anhydrite (calcium sulphate), +1.6% [100] uniaxial strain | r²SCAN (remark: without LO-TO splitting) | ω_max(Γ): 1146 cm-1; vs lab value: unstrained CaSO4 (Cmcm): highest zone-centre phonon 1160 cm⁻¹ (Raman)
HgGa7 (Fm-3m) | r²SCAN (remark: without LO-TO splitting) | ω_max(Γ): 147 cm-1
trigonal Ca2MgTe3 (P-3m1) | GGA-PBEsol (remark: without LO-TO splitting) | ω_max(Γ): 244 cm-1
orthorhombic Pt5Ru (Cmmm) | r²SCAN (remark: without LO-TO splitting) | ω_max(Γ): 194 cm-1
hexagonal InS (indium monosulfide) (P6_3/mmc) | rVV10 (remark: without LO-TO splitting) | ω_max(Γ): 277 cm-1; vs lab value: InS (Pnnm): highest zone-centre phonon 317.6 cm⁻¹ (single crystal, 300 K, Raman scattering)
Y2CoPdC (P4/mmm) | GGA-PBEsol (remark: without LO-TO splitting) | ω_max(Γ): 861 cm-1
trigonal Br6CsMgSb (P312), external pressure of 6 GPa | BEEF-vdW (remark: without LO-TO splitting) | ω_max(Γ): 283 cm-1
LaAgSb (P-6m2) | GGA-PBEsol (remark: without LO-TO splitting) | ω_max(Γ): 191 cm-1
rhombohedral BaO8S2Sr (R-3), external pressure of 5 GPa | GGA-PBEsol (remark: without LO-TO splitting) | ω_max(Γ): 1157 cm-1
Bi6WO12 (R-3) | r²SCAN (remark: without LO-TO splitting) | ω_max(Γ): 814 cm-1
tetragonal HfNi2Si2 (I4/mmm), external pressure of 20 GPa | PET-MAD-S 1.6 (machine-learned potential) (remark: without LO-TO splitting) | ω_max(Γ): 610 cm-1
tetragonal Al2FeRh3 (P4/mmm), +3% axial strain along [100] at fixed cross-section | SevenNet-l3i5 (machine-learned potential) (remark: without LO-TO splitting) | ω_max(Γ): 353 cm-1
CoCuAg8 (Cmmm) | PET-OMat-S (machine-learned potential) (remark: not the ground state; without LO-TO splitting) | ω_max(Γ): 189 cm-1
rhombohedral AlGa3N2P2 (R3m) | PET-OMat-S (machine-learned potential) (remark: without LO-TO splitting) | ω_max(Γ): 665 cm-1
PtBiTe (Pmn21), +0.8% uniaxial strain along [001] | PET-OMAD-S (machine-learned potential) (remark: without LO-TO splitting) | ω_max(Γ): 159 cm-1
Zn2Ga2Sn2BiSb5 (C2) | GGA-PBEsol (remark: without LO-TO splitting) | ω_max(Γ): 205 cm-1